Simulation summary

Crystal & Space group & Case & lab value & Method & Remark & Result \\
\hline
cobalt(II) telluride (CoTe) & P6_3/mmc & - & - & PBEsol & doubtful: the average over energy may be far from the value at the Fermi level itself, and can even change the other way & density of states within about 0.4 eV of the Fermi energy 0.849 states/eV per atom \\
ZnPt & P213 & (001) surface, 4.9 Å film & - & PBEsol & - & ⟨d_NN⟩ 2.512 Å; slab thickness d between the centres of the outermost atoms 3.222 Å; minimum distance between any two atoms 2.474 Å \\
InKTe2 & I4/mcm & Cd substitutional on In, substituted fraction x = 1/8 & - & r2SCAN & - & calculated width of the largest electronic gap close to E_F 1.363 eV; calculated electronic gap between occupied and empty levels 0.000 eV \\
TiHfB2 & Pmn2_1 & (100) surface, 6.2 Å thick layer & - & PBEsol & - & density of states within about 0.2 eV of the Fermi energy 0.619 states/eV per atom \\
Al2In2As3P & Fmm2 & neutral antisite P on the Al sublattice, 40-atom simulation cell, with respect to the elemental phases & - & PBE+D3 & doubtful: it includes the strain energy of another functional's geometry & defect formation enthalpy ΔH_f 2.46 eV \\
W2KRbO6 & Fm-3m & - & - & LDA & - & density of states within about 0.4 eV of the Fermi energy 0.195 states/eV per atom \\
Pb3Ba & Pm-3m & - & Pb3Ba (R-3m): band gap = 0 eV (a metal, no gap) & LAK & - & calculated energy gap 0.00 eV \\
Pt2GeSi & Pmma & - & - & r2SCAN & - & density of states within about 0.2 eV of the Fermi energy 0.149 states/eV per atom \\